Simulation summary

We ran PBE on InAl2N3 [P3m1] (+3% uniaxial strain along [11-20]) and found that its lattice constant a is 3.251 Å, its lattice constant c is 8.049 Å, its density is 4.657 g/cm³, its mean distance to the nearest neighbour is 1.936 Å, its shortest distance from Al to its first shell of neighbours is 1.871 Å and its longest distance from Al to its first shell of neighbours is 1.997 Å. We ran PBE on Ti5NbC3N3 [P3m1] and found that its lattice constant a is 3.049 Å, its lattice constant c is 15.02 Å, its density is 5.634 g/cm³, its mean distance to the nearest neighbour is 2.149 Å, its shortest distance from Ti to its first shell of neighbours is 2.131 Å and its longest distance from Ti to its first shell of neighbours is 2.166 Å. When PtSeTe [P3m1, no. 156] is calculated with r2SCAN+D3(BJ), the lattice constant a is 3.903 Å, the lattice constant c is 5.098 Å, the density is 9.914 g/cm³, the mean distance to the nearest neighbour is 2.604 Å, the shortest distance from Se to its first shell of neighbours is 2.583 Å and the longest distance from Se to its first shell of neighbours is 2.583 Å. When InGa2PSb2 [I-4m2, no. 119] is calculated with PBEsol, the lattice constant a is 4.247 Å, the lattice constant c is 18.20 Å, the density is 5.347 g/cm³ and the mean distance to the nearest neighbour is 2.566 Å. When Ta3WSi2 [C2, no. 5] is calculated with PBE, the lattice constant a is 7.956 Å, the lattice constant b is 6.128 Å, the lattice constant c is 7.947 Å, the density is 13.66 g/cm³, the mean distance to the nearest neighbour is 2.578 Å and the β of the conventional cell is 100.9 °. When BaZnOSe [Pm, no. 6] ((001) in-plane biaxial strain of -3%) is calculated with PBE, the lattice constant a is 7.006 Å, the lattice constant b is 3.727 Å, the lattice constant c is 13.82 Å, the density is 5.500 g/cm³, the mean distance to the nearest neighbour is 2.267 Å and the shortest distance from Zn to its first shell of neighbours is 1.894 Å. When PrMn9In2 [P4/mbm, no. 127] is calculated with PBE, the lattice constant a is 8.544 Å and the lattice constant c is 5.052 Å. We ran PBEsol on HfWN2 [P-6m2] (+1.2% uniaxial strain along [0001]) and found that its lattice constant a is 2.913 Å, its lattice constant c is 5.922 Å, its density is 14.90 g/cm³, its mean distance to the nearest neighbour is 2.195 Å, its shortest distance from W to its first shell of neighbours is 2.147 Å and its longest distance from W to its first shell of neighbours is 2.147 Å. When MgNb2 [P63/mmc, no. 194] is calculated with PBEsol, the lattice constant a is 4.716 Å, the lattice constant c is 5.550 Å, the density is 6.529 g/cm³ and the mean distance to the nearest neighbour is 2.740 Å. When TaSbO5 [I4mm, no. 107] (P = 12 GPa) is calculated with PBEsol, the lattice constant a is 5.267 Å, the lattice constant c is 8.520 Å, the density is 5.378 g/cm³, the mean distance to the nearest neighbour is 1.855 Å, the shortest distance from Ta to its first shell of neighbours is 1.794 Å and the longest distance from Ta to its first shell of neighbours is 1.891 Å. When a sheet of ZrTiSe2Te2 is calculated with PBE, the lattice constant a is 3.783 Å, the lattice constant b is 6.516 Å, the mean distance to the nearest neighbour is 2.669 Å, the height between the outermost atoms is 3.381 Å, the shortest distance from Ti to its first shell of neighbours is 2.571 Å and the longest distance from Ti to its first shell of neighbours is 2.824 Å. We ran PBE+U on SrNiCO4 [Ccc2] and found that its lattice constant a is 9.298 Å, its lattice constant b is 13.66 Å and its lattice constant c is 6.640 Å. We ran PBE on TiSnS2Se2 [Cm, no. 8] and found that its lattice constant a is 12.71 Å, its lattice constant b is 7.644 Å, its lattice constant c is 7.130 Å, its density is 4.433 g/cm³, its mean distance to the nearest neighbour is 2.493 Å and its β of the conventional cell is 122.8 °. When Co3Ag3Sn2 [Pmm2, no. 25] ((100) in-plane biaxial strain of -1%) is calculated with PBE, the lattice constant a is 4.520 Å, the lattice constant b is 5.701 Å, the lattice constant c is 5.055 Å, the density is 9.405 g/cm³, the mean distance to the nearest neighbour is 2.655 Å and the shortest distance from Sn to its first shell of neighbours is 2.669 Å. We ran PBEsol on LiGaSiO4 [C2/m, no. 12] and found that its lattice constant a is 9.825 Å, its lattice constant b is 5.648 Å, its lattice constant c is 4.770 Å, its density is 4.234 g/cm³, its mean distance to the nearest neighbour is 1.737 Å and its β of the conventional cell is 90.34 °. When La2Hf2O5Se2 [I4/mmm, no. 139] (P = 4 GPa) is calculated with r2SCAN, the lattice constant a is 4.018 Å, the lattice constant c is 24.35 Å, the density is 7.371 g/cm³, the mean distance to the nearest neighbour is 2.288 Å and the mean distance from the La site to its 4 nearest neighbours is 2.576 Å. When TiSO5 [Pnma] (-1% uniaxial strain along [010]) is calculated with PBEsol, the lattice constant a is 11.13 Å, the lattice constant b is 5.202 Å, the lattice constant c is 6.611 Å, the density is 2.775 g/cm³, the mean distance to the nearest neighbour is 1.560 Å and the shortest distance from O to its first shell of neighbours is 1.463 Å. Experimentally, TiSO5 (Pnma) has a = 10.953, b = 5.152, c = 6.426 Å (298 K, diffraction, on the paper's own axes). Experimentally, unstrained TiSO5 (phase not stated) has a density of 2.96 g/cm³. We ran PBEsol on Ba3ZrTi2O9 [Cmm2, no. 35] and found that its lattice constant a is 5.697 Å, its lattice constant b is 17.10 Å, its lattice constant c is 4.159 Å, its density is 6.091 g/cm³, its mean distance to the nearest neighbour is 2.111 Å and its shortest distance from Ba to its first shell of neighbours is 2.774 Å. When W4S3Se2Te3 [Pm] (+3% biaxial strain in the (001) plane) is calculated with r2SCAN+rVV10, the lattice constant a is 6.154 Å, the lattice constant b is 3.407 Å, the lattice constant c is 13.61 Å, the density is 7.988 g/cm³, the mean distance to the nearest neighbour is 2.554 Å and the shortest distance from Se to its first shell of neighbours is 2.514 Å. When BaYMn2O5 [P4/mmm, no. 123] (in the ferromagnetic phase) is calculated with PBEsol, the lattice constant a is 3.876 Å, the lattice constant c is 7.383 Å, the density is 6.229 g/cm³ and the mean distance to the nearest neighbour is 2.099 Å. We ran PBE on CuPt-ordered GaP0.5As0.5 ((0001) in-plane biaxial strain of +0.75%) and found that its lattice constant a is 4.008 Å, its lattice constant c is 19.43 Å, its density is 4.523 g/cm³, its mean distance to the nearest neighbour is 2.418 Å, its shortest distance from P to its first shell of neighbours is 2.386 Å and its longest distance from P to its first shell of neighbours is 2.433 Å. When Zn3PAs [Cmme, no. 67] (P = 16 GPa) is calculated with r2SCAN, the lattice constant a is 7.578 Å, the lattice constant b is 7.888 Å, the lattice constant c is 5.469 Å, the density is 6.137 g/cm³, the mean distance to the nearest neighbour is 2.341 Å and the shortest distance from P to its first shell of neighbours is 2.316 Å. We ran PBE on CoNiO2 [P2/m, no. 10] ((100) in-plane biaxial strain of +2.4%) and found that its lattice constant a is 2.960 Å, its lattice constant b is 2.965 Å, its lattice constant c is 4.355 Å, its density is 6.498 g/cm³, its mean distance to the nearest neighbour is 2.095 Å and its shortest distance from Co to its first shell of neighbours is 2.095 Å. We ran PBE on HfSnS4 [Pmn21] (at 20 GPa) and found that its lattice constant a is 3.482 Å, its lattice constant b is 11.88 Å, its lattice constant c is 5.389 Å, its density is 6.338 g/cm³, its mean distance to the nearest neighbour is 2.426 Å and its mean distance from the S site to its 3 nearest neighbours is 2.447 Å. We ran PBEsol on Li8HfO6 [R-3, no. 148] and found that its lattice constant a is 5.443 Å, its lattice constant c is 15.35 Å, its density is 4.173 g/cm³, its mean distance to the nearest neighbour is 1.925 Å, its shortest distance from O to its first shell of neighbours is 1.876 Å and its longest distance from O to its first shell of neighbours is 2.384 Å. We ran PBE on TaTiPd2Si4 [Pm, no. 6] (P = 2.5 GPa) and found that its lattice constant a is 4.781 Å, its lattice constant b is 3.642 Å, its lattice constant c is 6.921 Å, its density is 7.638 g/cm³, its mean distance to the nearest neighbour is 2.489 Å and its shortest distance from Pd to its first shell of neighbours is 2.456 Å. When an ultrathin sheet of ordered As2Se1.5S1.5 (uniaxial Δa/a_0 = +4%, with a the shortest lattice vector) is calculated with PBEsol, the lattice constant a is 4.307 Å, the lattice constant b is 11.59 Å, the mean distance to the nearest neighbour is 2.314 Å, the height between the outermost atoms is 2.773 Å, the shortest distance from Se to its first shell of neighbours is 2.392 Å and the longest distance from Se to its first shell of neighbours is 2.449 Å. When TiVSi4 [Amm2, no. 38] ((001) in-plane biaxial strain of +2.4%) is calculated with PBEsol, the lattice constant a is 3.637 Å, the lattice constant b is 3.537 Å, the lattice constant c is 12.79 Å, the density is 4.261 g/cm³, the mean distance to the nearest neighbour is 2.510 Å and the shortest distance from Ti to its first shell of neighbours is 2.594 Å. We ran PBE+D3(BJ) on MoVS4 [P-6m2, no. 187] and found that its lattice constant a is 3.146 Å, its lattice constant c is 11.81 Å, its density is 4.513 g/cm³, its mean distance to the nearest neighbour is 2.372 Å, its shortest distance from Mo to its first shell of neighbours is 2.397 Å and its longest distance from Mo to its first shell of neighbours is 2.397 Å. We ran PBE on Mg14AlSb [P-6m2] and found that its lattice constant a is 6.397 Å, its lattice constant c is 10.14 Å, its density is 2.258 g/cm³, its mean distance to the nearest neighbour is 3.109 Å, its shortest distance from Mg to its first shell of neighbours is 3.085 Å and its longest distance from Mg to its first shell of neighbours is 3.220 Å. When beta-nickel monoaluminide ((111) in-plane biaxial strain of -1.6%) is calculated with PBEsol, the lattice constant a is 2.841 Å, the density is 6.206 g/cm³, the mean distance to the nearest neighbour is 2.447 Å, the shortest distance from Al to its first shell of neighbours is 2.447 Å, the longest distance from Al to its first shell of neighbours is 2.502 Å and the strain normal to the (111) plane is 0.908 %. In experiments on unstrained NiAl (B2, Pm-3m), a = 2.88 Å (kappa-iii precipitate in cast nickel-aluminium bronze). In experiments on unstrained NiAl (Pm-3m), the density is 5.86 g/cm³. When L10 AuCu ((001) in-plane biaxial strain of -0.5%) is calculated with PBEsol, the lattice constant a is 2.786 Å, the lattice constant c is 3.708 Å, the density is 15.03 g/cm³, the mean distance to the nearest neighbour is 2.706 Å, the shortest distance from Au to its first shell of neighbours is 2.706 Å and the longest distance from Au to its first shell of neighbours is 2.786 Å. Experiment gives unstrained AuCu (tetra-auricupride, P4/mmm) a density of 15.03 g/cm³. Experiment gives unstrained AuCu (P4/mmm) a = 2.8, c = 3.67 Å (diffraction).